Simulation summary

| compound | space group | case | theory | calculated VBM–CBM gap [eV] | experimental value |
|---|---|---|---|---|---|
| cubic K2TeCl6 | Fm-3m | at 1 GPa | LDA | 1.96 | - |
| Fe2NCl | P3m1 | same cell size and shape as Co2NCl | RPBE | 0.00 | - |
| TaNbO5 | Pmn21 | - | HSE06@PBE | 4.05 | - |
| HfSiO4 | I41md | P = 15 GPa | HSE06@PBE | 5.41 | HfSiO4 (amorphous) at ambient pressure: band gap = 6.0 eV |
| GeS | Cmcm | same cell size and shape as GeSe | HSE06@PBE | 1.80 | unstrained GeS (orthorhombic, Pnma): band gap = 1.8 eV |
| InSbSeTe2 | - | sheet, -0.5% biaxial strain in its plane | LAK | 0.83 | - |
| Al4SrO7 | C2/c | -2.4% axial strain in the [100] direction | HSE06@PBE | 5.61 | Al4SrO7 (C2/c): optical gap = 5.11 eV (powder, doped with 15% Dy3+, combustion synthesis, UV absorption) |
| ZnCdS2 | P3m1 | -3.6% axial strain in the [0001] direction | GW (G0W0 from PBE) | 2.57 | - |
| Li8S3O | Pm-3m | (001) plane strained biaxially by +2.25% | PBE0@PBE | 4.62 | - |
| rock-salt BaO | Fm-3m | - | HSE06@PBE | 3.38 | band gap = 4.0 eV (rocksalt) |
| cubic CdTe | - | -2.4% axial strain in the [110] direction | PBE0 | 1.88 | unstrained CdTe (F-43m): band gap = 1.56 eV (bulk) |
| Ni4GeSi | C2/m | same cell size and shape as Pt4GeSi | optB86b-vdW | 0.00 | - |
| tetragonal Ru2Si3 | P-4c2 | +0.75% biaxial strain in the (001) plane | PBEsol | 0.32 | unstrained Ru2Si3 (tetragonal (high-temperature), P-4c2): band gap = 0.44 eV (high-temperature phase, from resistivity, resistivity vs temperature) |
| AgAu7 | Pmmm | -0.75% axial strain in the [001] direction | PW91 | 0.00 | - |
| SnSi2O6 | C222 | - | PBE0@PBE | 5.92 | - |
| ScBN2 | Cm | P = 12 GPa | LDA | 0.17 | - |
| zinc-blende AlP | - | (001) plane strained biaxially by -1% | GW (G0W0 from PBE) | 2.22 | unstrained AlP (F-43m): band gap = 2.45 eV (300 K, indirect) |
| beta-quartz SiO2 | - | (10-10) plane strained biaxially by -2% | HSE06@PBE | 7.57 | unstrained SiO2 (phase not stated): band gap = 9.0 eV (indirect) |
| W2MoO9 | P-3m1 | -0.75% biaxial strain in the (0001) plane | HSE06@PBE | 1.94 | - |
| AgO4I | I-42m | (001) plane strained biaxially by +1% | HSE06+D3(BJ) | 1.73 | unstrained AgO4I (I41/a): band gap = 1.69 eV (direct) |
| Cd2SeTe | P4/mmm | P = 1.5 GPa | HSE06 | 0.00 | - |
| AsPN2Cl4 | Cm | +4.5% uniaxial strain along [010], other dimensions held | HSE06@PBE | 4.34 | - |
| wurtzite ZnS | - | (10-10) plane strained biaxially by +1% | PBE+D3(BJ) | 1.95 | unstrained ZnS (2H, P63mc): band gap = 3.91 eV (2 K, gap at Gamma) |
| elpasolite InNaCs2Cl6 | - | - | GW (G0W0 from PBE) | 5.74 | optical gap = 4.9 eV (powder, UV-vis absorption) |
| ZrSi3O8 | P3 | P = 1.5 GPa | r2SCAN | 5.77 | - |
| GaIn2P3 | P3m1 | - | PBE | 0.41 | - |
| WMgSr2O6 | I4/m | - | GLLB-SC | 5.08 | optical gap = 3.6 eV (at room temperature, from the onset of optical absorption) |
| Sb2Se2Te | R-3m | -0.5% axial strain in the [1-100] direction | HSE06@PBE | 0.44 | - |
| AgNbZrLi | Pmm2 | same cell size and shape as LiZrNbCu | LDA | 0.00 | - |
| AlTlZnO4 | R3m | - | PBE0 | 2.95 | - |
| SnTi2Ba3O9 | Pmm2 | -0.8% axial strain in the [100] direction | PBE | 1.95 | - |
| SnLiSr | P63/mmc | (0001) plane strained biaxially by +1% | TPSS | 0.00 | - |